First-principles data

Calculations on A15 Nb3Sn with r2SCAN+D3 yield a magnetic moment per atom of 0.13 Bohr magnetons per atom.

With PBE+D3, we obtain for CrP4 (#15) a magnetic moment per atom of 0.00 Bohr magnetons per atom.

Calculations on B2 TiCo (#221) with GGA-PBE yield a magnetic moment per atom of 0.44 Bohr magnetons per atom.

When Cs2AgF4 (Cmce) is measured, the saturation moment per atom is 0.1286 μB (saturation magnetization). Calculations on Cs2AgF4 (#64) with r2SCAN-L yield a magnetic moment per atom of 0.14 Bohr magnetons per atom.

Calculations on L12 Zr3Al with LDA yield a magnetic moment per atom of 0.00 Bohr magnetons per atom.

With B3LYP, we obtain for Fe3Al2Si4 (Cmcm) a magnetic moment per atom of 0.00 Bohr magnetons per atom.

With r2SCANh, we obtain for rutile-type CoF2 (remark: in its own antiferromagnetic order) a magnetic moment per atom of 0.00 Bohr magnetons per atom.

With r2SCAN0, we obtain for L21 Ni2TiGa a magnetic moment per atom of 0.28 Bohr magnetons per atom.

In experiments on EuCd2P2 (P-3m1), the saturation moment per atom is 1.38 μB (trigonal CaAl2Si2-type, 1.8 K, magnetometry). Calculations on EuCd2P2 (#164) with LAK yield a magnetic moment per atom of 1.40 Bohr magnetons per atom.

Calculations on perovskite KCuF3 (I4/mcm) with rVV10 (remark: in its own antiferromagnetic order) yield a magnetic moment per atom of 0.00 Bohr magnetons per atom.

With rVV10, we obtain for CeRhAs (#62) a magnetic moment per atom of 0.00 Bohr magnetons per atom.

Calculations on rutile IrO2 with r2SCANh yield a magnetic moment per atom of 0.28 Bohr magnetons per atom.

With AM05, we obtain for α-Sm (R-3m) (remark: 4f moments left out) a magnetic moment per atom of 0.00 Bohr magnetons per atom.

Calculations on Co3Al2Si3O12 garnet with B3LYP (remark: in its own antiferromagnetic order) yield a magnetic moment per atom of 0.00 Bohr magnetons per atom.

When PbFe12O19 (P63/mmc) is measured, the saturation moment per atom is 0.625 μB (magnetoplumbite). Calculations on magnetoplumbite (PbFe12O19) with GGA-PBE yield a magnetic moment per atom of 0.62 Bohr magnetons per atom.

Calculations on B2 CoAl with rev-vdW-DF2 yield a magnetic moment per atom of 0.00 Bohr magnetons per atom.